First-principles data

compound  symmetry  system  experimental value  method  remark  total magnetic moment per atom [Bohr magnetons per atom]
Fe2Ir  Cmcm  (010) surface, 13.2 Å film  -  DFT-PBEsol  not the ground state; doubtful  0.4
orthorhombic gadolinium(III) fluoride(100) surface  -  9.8 Å thin film  -  N12  -  1.8
rhombohedral Co$_4$NiCu$_2$(11-20) surface  R3m  6.1 Å thin film  -  r2SCAN+rVV10  -  1.2
hexagonal Ba$_3$MnN$_3$  P6$_3$/m  -  -  DFT-PBEsol  -  0.1
monoclinic Pd$_2$NiF$_8$  C2/m  -  -  LDA+SOC  not the ground state; doubtful  0.2
orthorhombic CrMnO$_2$F$_2$  Cmmm  -  -  DFT (LDA)  -  1.2
tetragonal FePd$_3$(100) surface  I4/mmm  3.8 Å thin film  -  hybrid DFT (HSE06)  -  1.1
FeNi2  I4/mmm  -  FeNi2 (alloy, Fm-3m): saturation moment per atom = 1.444 μB (2 K, SQUID)  DFT (LDA)  -  1.2
tetragonal FeZn$_2$(110) surface  I4/mmm  5.5 Å thin film  -  DFT-PBEsol  -  0.8
tetragonal BaFeRhAs$_2$(100) surface  I-4m2  4.0 Å thin film  -  mTASK  -  0.6
orthorhombic vanadium trifluoride  Pnma  -  -  r2SCAN+rVV10  -  0.5
monoclinic SrCuMnTe$_3$(010) surface  P2$_1$/m  4.1 Å thin film  -  r2SCAN+rVV10  -  0.7